{"formula": "Pb2(VO)3(SeO3)5", "sg": "Pnma", "xc": "r2SCAN+rVV10", "V/N [Å^3/atom]": 14.3, "observed": "volume 14.74 Å³/atom (293 K, diffraction)"}